Computed values

rhombohedral intermetallic PdNi₃ in R3̄m was studied in LDA, where its magnetic moment equals 0.6 μB/atom. As measured, Ni0.75Pd0.25 (alloy, Fm-3m) has a saturation moment per atom of 0.59 μB. LiVTe2 in R-3m was studied in GGA-PBEsol, where its magnetic moment equals 0.5 μB/atom. Co6HfZr2Si6 in C2/m (+1% biaxial strain in the (100) plane) was studied in GGA-PBE, where its volume equals 14 Å³/atom. Within GGA-PBEsol, rhombohedral NbTaLi₁₆P₈O in R3 is found to have a calculated smallest direct gap of 1.871 eV. Within LDA, a two-dimensional crystal of SiPH₆F (remark: doubtful) is found to have an ionization potential of 7.3 eV. Cd2SSe in Cm was studied in LDA, where its electron effective mass equals 0.07 m_e. Within r²SCAN, cubic lead hafnium oxide PbHfO₃ in Pm3̄m (at the lattice parameters of PbTiO₃) is found to have an electron effective mass of 0.26 m_e. Within GGA-PBE, a two-dimensional crystal of tungsten sulfide WS₂ (strained -0.8% along both in-plane axes) is found to have a lowest optical phonon at the zone centre (negative if imaginary) of 289.1 cm⁻¹. Within GGA-PBE, a two-dimensional crystal of zirconium telluride ZrTe₂ (strained +1.5% along both in-plane axes) is found to have a density of states within about 0.2 eV of the Fermi level of 0.302 states/eV per atom. trigonal ordered InAs₀.₅Sb₀.₅ in P3m1 (biaxial ε∥ = +3%, (0001) plane) was studied in GGA-PBE, where its energy relative to the unstrained cell equals 15.53 meV/atom and its mean in-plane stress, positive in tension equals 2.385 GPa. cubic intermetallic OsPb in P2₁3 was studied in PET-MAD-S 1.6 (machine-learned potential), where its shear modulus (Hill average) equals 39.60 GPa, its Young's modulus (Hill average) equals 108.0 GPa, its elastic constant C11 equals 205.5 GPa, its elastic constant C12 equals 94.84 GPa, its elastic constant C44 equals 31.59 GPa and its Poisson's ratio (Hill average) equals 0.363. InGaPAs in P3m1 (-1.2% biaxial strain in the (0001) plane) was studied in LDA, where its lowest optical phonon at the zone centre (negative if imaginary) equals 50.29 cm⁻¹. monoclinic GeP in C2/m was studied in LDA, where its calculated band gap equals 0.3 eV. Measurements on GeP (C2/m) find a band gap of 0.9 eV. Within LDA, orthorhombic tungsten vanadium nitride WVN₂ in Pmm2 is found to have a density of states within about 0.2 eV of the Fermi level of 0.472 states/eV per atom and a mean Fermi velocity of 3.867 10⁵ m/s. Within GGA-PBE, cubic titanium silicide TiSi₂ in Fm3̄m is found to have a volume of 17 Å³/atom. Experimentally, TiSi2 (Fddd) has a volume of 14.14 Å³/atom (diffraction). Within SevenNet-l3i5 (machine-learned potential), trigonal ordered Mg₂Ge₀.₅Si₀.₅O₄ in P3m1 (biaxial ε∥ = +1.5%, (101̄0) plane) is found to have a volume of 11 Å³/atom. Within PET-OMat-S (machine-learned potential), Hf3VO8 in Immm is found to have a volume of 12 Å³/atom. monoclinic ordered Sn₀.₂₅Ge₀.₂₅Si₀.₅O₂ in C2/m was studied in GGA-PBEsol, where its lowest optical phonon at the zone centre (negative if imaginary) equals 149.9 cm⁻¹, its mean electronic relative permittivity equals 3.984 and its long-wavelength refractive index (mean over directions) equals 1.996. Within GGA-PBE, tetragonal tin phosphide Sn₂P in I4₁/amd is found to have a density of states within about 0.2 eV of the Fermi level of 0.368 states/eV per atom. Within bond-order (force field), trigonal ordered Cd₀.₅Zn₀.₅Te in P3m1 ((0001) plane strained biaxially by +2%, remaining dimensions unchanged) is found to have an energy relative to the unstrained cell of 8.062 meV/atom and a mean in-plane stress, positive in tension of 1.988 GPa. Within r2SCANh, cubic ordered Ga₀.₂₅Sc₀.₇₅N in P4̄3m is found to have a calculated band gap of 3.1 eV. orthorhombic intermetallic TiNbMo₂ in Imm2 (biaxial ε∥ = +1.6%, (001) plane) was studied in GGA-PBEsol, where its lattice constant a equals 3.207 Å, its lattice constant b equals 4.493 Å, its lattice constant c equals 8.936 Å, its density equals 8.581 g/cm³, its mean distance to the nearest neighbour equals 2.699 Å and its shortest distance from Ti to its first shell of neighbours equals 2.762 Å. Within r²SCAN, rhombohedral bismuth antimonide Bi₅Sb₃ in R3m is found to have a lattice constant a of 8.943 Å, a lattice constant c of 12.12 Å, a density of 8.371 g/cm³, a mean distance to the nearest neighbour of 3.006 Å, a shortest distance from Sb to its first shell of neighbours of 2.996 Å and a longest distance from Sb to its first shell of neighbours of 3.005 Å. 2H-WSe₂ (biaxial ε∥ = -3.6%, (0001) plane) was studied in GFN1-xTB (tight binding), where its calculated band gap equals 1.1 eV. Experiment gives unstrained WSe2 (layer-type, P63/mmc) a band gap of 1.2 eV. hexagonal intermetallic Be₂Mn in P6₃/mmc was studied in GGA-PBEsol, where its formation energy equals -0.3 eV/atom. tetragonal tantalum nitride Ta₂N in I4₁/amd was studied in rev-vdW-DF2, where its density of states within about 0.2 eV of the Fermi level equals 0.393 states/eV per atom. A sheet of HfZrTiSe6 (+0.75% biaxial strain in its plane) was studied in GGA-PBEsol (remark: doubtful: the gap is so narrow that the bands may be crossed or inverted), where its calculated band gap equals 0.1 eV. monoclinic lithium zirconium sulfide LiZr₂S₄ in C2/m (biaxial ε∥ = -3.6%, (100) plane) was studied in GGA-PBE, where its volume equals 20 Å³/atom. Within GGA-PBE, orthorhombic intermetallic CdZn₁₁ in Pmm2 ((100) plane strained biaxially by +1%, remaining dimensions unchanged) (remark: doubtful) is found to have a density of states within about 0.4 eV of the Fermi level of 0.264 states/eV per atom. In2GaAlN4 in Cm (-2% uniaxial strain along [100]) was studied in GGA-PBE, where its volume equals 13 Å³/atom. Within r²SCAN, orthorhombic intermetallic LaAu in Cmcm (at 2 GPa) is found to have a volume of 27 Å³/atom. rhombohedral Sb₇As in R3m was studied in MACE-MPA-0 (machine-learned potential), where its volume equals 31 Å³/atom.